First-principles data

Formula	Space group	Case	Functional	Remark	Static permittivity	observed
hexagonal La2O3	P-3m1	-	DFT (PBE)	-	30.9	static permittivity = 30 (hexagonal)
Sr4Te3Se	Pm-3m	-	DFT (PBEsol)	-	13.4	-
zinc-blende AlSb	-	-	BLYP	doubtful	14.2	static permittivity = 12.04
MgSiO3	R3c	-	DFT (PBE)	-	13.9	MgSiO3 (phase not stated): static permittivity = 6 (ceramic, at 1 MHz)
O3-NaScO₂	-	-1.5% equibiaxial strain in (0001)	DFT (PBEsol)	-	14.6	-
orthorhombic CaMgAsI	Pmm2	+3% equibiaxial strain in (001)	DFT (PBEsol)	doubtful	9.1	-
trigonal Mg₄SeTe₃	P3m1	-0.75% equibiaxial strain in (0001)	DFT (PBE)	-	8.0	-
trigonal InAlN₂	P3m1	-1% equibiaxial strain in (112̄0)	DFT (PBEsol)	doubtful	10.7	-
cubic Cs₂AgYCl₆	Fm3̄m	-	DFT (PBEsol)	-	11.2	-
tetragonal HfZrO₄	P4̄m2	-	DFT (PBE)	doubtful	137.8	Hf0.5Zr0.5O2 (orthorhombic Pca2_1 (ferroelectric), Pca21): static permittivity = 32 (film, 10 nm, 300 K, capacitance-electric field measurement)
wolframite-type MgWO₄	-	-	DFT (PBEsol)	-	13.6	static permittivity = 18 (298 K, eps22 component, 5-500 kHz)
trigonal Rb₂PtF₆	P3̄m1	-	r2SCAN meta-GGA	-	5.5	-
rhombohedral KRbSn₂O₃	R3̄m	+1.6% equibiaxial strain in (0001)	DFT-LDA	doubtful	13.6	-
orthorhombic Mg₃HgO₄	Cmmm	-	DFT (PBE)	doubtful	23.7	-
trigonal Mg₃STe₂	P3m1	-	DFT (PBEsol)	-	8.0	-
tetragonal LaOF	-	-	DFT (PBEsol)	-	14.6	-
wurtzite MgSe	P63mc	+1.8% shear strain between [0001] and [11-20]	DFT (PBEsol)	-	7.3	-
trigonal Al₃PAs₂	P3m1	biaxially strained by +1% in the (0001) plane, cell otherwise fixed	DFT (PBEsol)	-	11.4	-
alpha-quartz SiO₂	P3₁21	biaxially strained by +2.4% in the (0001) plane, cell otherwise fixed	DFT (PBEsol)	-	4.5	unstrained SiO2 (quartz, P3121): static permittivity = 4.34 (single crystal, 290 to 295 K, at 30 MHz)
fluorite-type SrCl₂	-	biaxially strained by +2% in the (001) plane, cell otherwise fixed	DFT (PBE)	-	9.8	unstrained SrCl2 (Fm-3m): static permittivity = 9.19 (298 K)
ferroelectric LiTaO3	R3c	-	DFT (PBEsol)	-	40.9	static permittivity = 46 (real part, pyroelectric detector material)
w-BN	-	+2% equibiaxial strain in (112̄0)	PBEsol+D3(BJ)	-	7.0	unstrained BN (cubic): static permittivity = 7.1 (polycrystal, 298 K, hot-pressed compact of crystallites, infrared reflectivity oscillator analysis)
trigonal CdZn₃Te₄	P3m1	-2.4% equibiaxial strain in (0001)	DFT (PBEsol)	doubtful	11.2	-
orthorhombic SiGeO₄	Cmmm	uniaxial [001] strain of +1.5%	DFT (PBE)	-	13.3	-
β-Ge3N4	P63/m	-	DFT (PBEsol)	-	10.2	Ge3N4 (amorphous): static permittivity = 8 (film, vapor deposited, average over growth temperatures)
zinc-blende GaN	-	-	DFT (PBE)	-	11.0	static permittivity = 9.3 (zincblende)
fluorite-type PbF₂	-	-	DFT (PBEsol)	-	27.4	static permittivity = 29.3 (cubic, temperature doubtful, printed as about 20 K)
rhombohedral Sn₃S₂Se₄	R3	at p = 1 GPa	PBE+D3(BJ)	doubtful	20.8	-
CuAu-ordered AlGaN₂	P4̄m2	-	DFT (PBE)	-	9.6	-
γ-Si₃N₄	-	-	DFT (PBEsol)	-	12.4	Si3N4 (phase not stated): static permittivity = 7.6
rutile TiO₂	P4₂/mnm	-1.5% equibiaxial strain in (110)	DFT-LDA	-	170.0	unstrained TiO2 (rutile, P42/mnm): static permittivity = 85 (ceramic)
trigonal MgZnO₂	P3m1	+3% strain along [0001], no Poisson relaxation	DFT (PBEsol)	-	8.0	-